Simulation summary

chalcopyrite BeCN2 [I-42d] by r2SCAN, of the electrons alone, at long wavelengths -> refractive index 2.144, birefringence magnitude 0.030
vanadia (V2O5) [C2, #5] by r2SCAN, of the electrons alone, at long wavelengths -> refractive index 2.657, birefringence magnitude 0.056; vs measured: V2O5 (Pmmn): refractive index = 2.42
lithium metagermanate (Li2GeO3) [P61, #169] by r2SCAN, of the electrons alone, at long wavelengths -> refractive index 1.694, birefringence magnitude 0.038; vs measured: Li2GeO3 (orthorhombic, Cmc21): refractive index = 1.73 (at 589 nm, single value)
Pr2ScIrO6 [P21/c] by r2SCAN, of the electrons alone, at long wavelengths -> refractive index 2.330, birefringence magnitude 0.055
rhombohedral BaTiO3 [R3m] by PBEsol, of the electrons alone, at long wavelengths -> refractive index 2.451, birefringence magnitude 0.091; vs measured: BaTiO3 (P4mm): size of the birefringence = 0.056 (single crystal, at 546 nm, 298 K); BaTiO3 (perovskite): refractive index = 2.4 (single crystal, n0)
BiSbS3 [P21/m] by r2SCAN, of the electrons alone, at long wavelengths -> refractive index 3.175, birefringence magnitude 0.717
tungsten(V) oxytribromide (WOBr3) [Immm, #71] by r2SCAN, of the electrons alone, at long wavelengths -> refractive index 2.405, birefringence magnitude 0.658
thallous perrhenate (TlReO4) [P213, #198] by r2SCAN, of the electrons alone, at long wavelengths -> refractive index 1.816, birefringence magnitude 0.000
NdTiNbO6 [P21/c] by r2SCAN, of the electrons alone, at long wavelengths -> refractive index 2.315, birefringence magnitude 0.167
rubidium tetrafluoroaluminate (RbAlF4) [P4/mbm, #127] by r2SCAN, of the electrons alone, at long wavelengths -> refractive index 1.422, birefringence magnitude 0.012
silver calcium yttrium sulfide AgCa2YS4 [P2/m, #10] by r2SCAN, of the electrons alone, at long wavelengths -> refractive index 2.365, birefringence magnitude 0.053
lithium borofluoride (LiBF4) [C2221, #20] by r2SCAN, of the electrons alone, at long wavelengths -> refractive index 1.279, birefringence magnitude 0.001
double perovskite Ba2ZnMoO6 by r2SCAN, of the electrons alone, at long wavelengths -> refractive index 2.219, birefringence magnitude 0.000
lithium calcium gold phosphide LiCa2AuP2 [Pnma, #62] by r2SCAN, of the electrons alone, at long wavelengths -> refractive index 3.201, birefringence magnitude 0.263
Ca5Ga2As6 [Pbam] by r2SCAN, of the electrons alone, at long wavelengths -> refractive index 3.229, birefringence magnitude 0.228
KNa(IO3)2 [Pc, #7] by r2SCAN, of the electrons alone, at long wavelengths -> refractive index 1.792, birefringence magnitude 0.110
potassium sodium vanadium oxide KNaV2O6 [R-3, #148] by r2SCAN, of the electrons alone, at long wavelengths -> refractive index 2.079, birefringence magnitude 0.543
sodium titanium oxide Na4Ti11O24 [Cmcm, #63] by r2SCAN, of the electrons alone, at long wavelengths -> refractive index 2.200, birefringence magnitude 0.261
ordered CuAs1.5P0.5 [Pc, #7] by r2SCAN, of the electrons alone, at long wavelengths -> refractive index 4.190, birefringence magnitude 0.330
Pb2TmSbO6 [R-3] by r2SCAN, of the electrons alone, at long wavelengths -> refractive index 2.300, birefringence magnitude 0.003
strontium aluminum technetium oxide SrAlTcO6 [F-43m, #216] by PBEsol, of the electrons alone -> refractive index 2.739, birefringence magnitude 0.000
strontium tin oxide (SrSnO3) [Imma, #74] by r2SCAN, of the electrons alone, at long wavelengths -> refractive index 1.992, birefringence magnitude 0.018
Li5NCl2 [P-3m1] by r2SCAN, of the electrons alone, at long wavelengths -> refractive index 1.835, birefringence magnitude 0.026
rock-salt lead polonide by r2SCAN, of the electrons alone -> refractive index 5.917, birefringence magnitude 0.000
dibismuth tritelluride (Bi2Te3) [R-3m, #166] by PBE, of the electrons alone -> refractive index 4.916, birefringence magnitude 1.307; vs measured: refractive index = 9.2 (single crystal, at 11000 nm, 118 K, infrared)
Na2Al2O(BO3)2 [C2, #5] by r2SCAN, of the electrons alone, at long wavelengths -> refractive index 1.545, birefringence magnitude 0.077
Ca4Bi2O [I4/mmm] by r2SCAN, of the electrons alone, at long wavelengths -> refractive index 2.948, birefringence magnitude 0.126
NaBaCoH6 [F-43m] by r2SCAN, of the electrons alone, at long wavelengths -> refractive index 1.880, birefringence magnitude 0.000
scandium aluminum nitride ScAl2N3 [Cmc21, #36] by r2SCAN, of the electrons alone, at long wavelengths -> refractive index 2.241, birefringence magnitude 0.061
cobalt tantalum oxide CoTaO4 [I41md, #109] by r2SCAN, of the electrons alone, at long wavelengths -> refractive index 2.688, birefringence magnitude 0.053
ordered Hf0.5Zr0.5O2 [P-1, #2] by r2SCAN, of the electrons alone, at long wavelengths -> refractive index 2.168, birefringence magnitude 0.089
delafossite CuScO2 [R-3m] by r2SCAN, of the electrons alone, at long wavelengths -> refractive index 2.350, birefringence magnitude 0.188